{"compound": "L12 Pd3Pb", "method": "OFR2", "V/N [Å³/atom]": 16.6, "experiment": "volume = 16.16 Å³/atom (diffraction)"}
{"compound": "NdAlO3", "space_group": "R-3c", "method": "r²SCANh", "remark": "4f levels left out", "theoretical band gap [eV]": 5.61}
{"compound": "cubic perovskite SrGeO3", "method": "rVV10", "V/N [Å³/atom]": 11.7, "experiment": "SrGeO3 (C2/c): volume = 15.91 Å³/atom (293 K, diffraction)"}
{"compound": "SrMn2As2", "space_group": "P-3m1", "method": "revPBE", "V/N [Å³/atom]": 23.4}
{"compound": "CsCl-type CsBr", "space_group": "Pm-3m", "system": "on the r2SCAN+rVV10 structure", "method": "r²SCAN0", "theoretical E_g^dir [eV]": 6.93, "experiment": "band gap = 7.3 eV (CsCl type, mostly low-temperature values)"}
{"compound": "BaPd(IO3)4", "space_group": "P1, No. 1", "method": "r²SCAN+rVV10", "cohesive energy per atom [eV atom⁻¹]": 3.38}
{"compound": "calcite-type GaBO3", "method": "RPBE", "unit-cell parameter a [Å]": 4.660, "c-axis length [Å]": 14.630, "experiment": "a = 4.566, c = 14.176 Å (single crystal, 100 K, single-crystal X-ray diffraction)"}
{"compound": "Hg7InS6Cl5", "space_group": "P-1, No. 2", "method": "PBEsol", "V/N [Å³/atom]": 25.2, "experiment": "volume = 25.02 Å³/atom (293 K, diffraction)"}
{"compound": "tetragonal WB", "method": "r²SCAN+D3", "polycrystalline shear modulus G [GPa]": 229, "isotropic modulus of elasticity E [GPa]": 569, "Poisson's ratio (polycrystalline average)": 0.244, "C11 [GPa]": 614, "C12 [GPa]": 247, "C13 [GPa]": 244, "experiment": "WB (β, orthorhombic Bf CrB-type, Cmcm): Young's modulus = 608 GPa"}
{"compound": "InBr3", "space_group": "C2/m, No. 12", "method": "r²SCAN+D3", "V/N [Å³/atom]": 31.3, "experiment": "volume = 30.33 Å³/atom (diffraction)"}
{"compound": "TbPO4", "space_group": "I4_1/amd, No. 141", "method": "r²SCAN, harmonic", "remark": "without LO-TO splitting", "highest optical phonon frequency at Γ [cm⁻¹]": 1056, "experiment": "highest zone-centre phonon = 1049 cm⁻¹ (zircon, single crystal, 298 K, highest Raman-active mode, B1g internal; 11 of 12 expected Raman modes observed, polarized Raman)"}
{"compound": "PdCrO2", "space_group": "R-3m", "method": "vdW-DF3-opt2", "formation energy per atom [eV atom⁻¹]": -1.52}
{"compound": "ZnSnSb2", "space_group": "I-42d, No. 122", "method": "HSE06+D3", "theoretical E_g^dir [eV]": 0.78, "experiment": "band gap = 0.4 eV"}
{"compound": "GdFe3(BO3)4", "space_group": "R32", "method": "vdW-DF2", "theoretical band gap [eV]": 0.89}
{"compound": "defect chalcopyrite ZnGa2Se4", "method": "r²SCAN", "cohesive energy per atom [eV atom⁻¹]": 3.23}
{"compound": "fluorite-type TbO2", "system": "4f electrons not frozen in the core", "method": "HSE06", "unit-cell parameter a [Å]": 5.217, "experiment": "a = 5.22 Å (fluorite type)"}
{"compound": "monoclinic LaNbO4", "method": "PBE0", "optical permittivity ε_opt": 4.12}
{"compound": "ZnIn2Te4", "space_group": "I-4", "method": "BLYP", "formation energy per atom [eV atom⁻¹]": -0.46}
{"compound": "CdI2-type TiCl2", "space_group": "P-3m1", "method": "PBEsol", "unit-cell parameter a [Å]": 3.213, "c-axis length [Å]": 6.820, "experiment": "a = 3.561, c = 5.875 Å"}
{"compound": "tetragonal PbTiO3", "space_group": "P4mm, No. 99", "method": "PBE+D3", "V/N [Å³/atom]": 13.1, "experiment": "volume = 12.68 Å³/atom (298 K, diffraction)"}
{"compound": "CaV2O6", "space_group": "C2/m, No. 12", "method": "revPBE+D3", "remark": "it relaxed far from the starting structure", "formation energy per atom [eV atom⁻¹]": -2.47, "experiment": "formation enthalpy = -2329 kJ/mol, or -2.682 eV/atom (298 K, Kubaschewski's thermochemical tables)"}
{"compound": "α-Sn", "space_group": "Fd-3m", "method": "AM05", "unit-cell parameter a [Å]": 6.556, "experiment": "a = 6.489 Å (298 K, semiconducting form)"}
{"compound": "γ-CuI", "method": "SCAN", "ω_TO(Γ) [cm⁻¹]": 125, "experiment": "zone-centre TO phonon = 16.5 meV"}
{"compound": "NaNO2", "space_group": "Imm2", "method": "PBEsol", "V/N [Å³/atom]": 13.3, "experiment": "volume = 13.00 Å³/atom (30 K, diffraction)"}